When Tl2Ba2CaCu2O8 (I4/mmm) is calculated with r2SCAN0, the enthalpy of formation is -1.71 eV atom⁻¹.
When cubic Laves phase NbCr2 is calculated with r2SCAN meta-GGA, the V/N is 13.8 Å^3/atom. Experimentally, NbCr2 (Fd-3m) has a volume of 14.13 Å³/atom (diffraction).
When Sc2Al (P63/mmc) is calculated with r2SCAN meta-GGA, the V/N is 21.3 Å^3/atom.
We ran r2SCAN, corrected for spin-orbit coupling on thorium sesquisulfide (Pnma) and found that its enthalpy of formation is -2.22 eV atom⁻¹. In experiments on it, the formation enthalpy is -2.272 eV/atom (298 K).
When Na2Ga2GeS6 (Fdd2) is calculated with DFT-LDA, the lattice constant a is 12.454 Å, the b-axis length is 22.133 Å and the c-axis length is 7.079 Å. Experimentally, it has a = 12.405, b = 22.73, c = 7.274 Å (293 K, diffraction, on the paper's own axes).
We ran r2SCAN meta-GGA on perovskite potassium nickel trifluoride (Pm-3m) and found that its lattice constant a is 3.997 Å. In experiments on it, a = 4.012 Å (perovskite, cubic or pseudocubic cell).
When olivine-type Mg2GeSe4 is calculated with r2SCAN meta-GGA, the enthalpy of formation is -0.99 eV atom⁻¹.
When L12 trinickel silicide is calculated with r2SCANh, the V/N is 10.3 Å^3/atom.
When Gd3Ga5O12 (Ia-3d) is calculated with revPBE+D3, the lattice constant a is 12.431 Å. Experiment gives it a = 12.373 Å (garnet, powder X-ray diffraction).
When rocksalt sodium fluoride (Fm-3m) is calculated with PBE0, the enthalpy of formation is -2.83 eV atom⁻¹. In the lab, it shows a formation enthalpy of -575 kJ/mol, or -2.98 eV/atom (NaCl type).
When δ-molybdenum mononitride (P63mc) is calculated with BEEF-vdW, the C33 is 700 GPa, the C44 is 240 GPa and the C66 is 169 GPa.
We ran vdW-DF2 on pyrochlore yttrium dititanate and found that its lattice constant a is 10.303 Å. In experiments on it, a = 10.09 Å (pyrochlore, X-ray diffraction).
When Na2Ti2As2O (I4/mmm) is calculated with vdW-DF3-opt2, the calculated band-gap energy is 0.00 eV.
We ran revPBE on CsCl-type CsBr (Pm-3m) and found that its zone-center transverse-optic mode frequency ωTO is 39.1 cm⁻¹. Experimentally, it has a zone-centre TO phonon of 77 cm⁻¹ (CsCl structure, 298 K, IR reflectivity analysis).
When lithium metagermanate (Cmc21) is calculated with PBEsol, harmonic, on the crystal relaxed again in that, the NAC-corrected ω_max at Γ is 875 cm⁻¹.
We ran rVV10 on demicheleite-(Cl) (bismuth sulfochloride) and found that its V/N is 26.4 Å^3/atom. Experimentally, it has a volume of 25.33 Å³/atom (diffraction).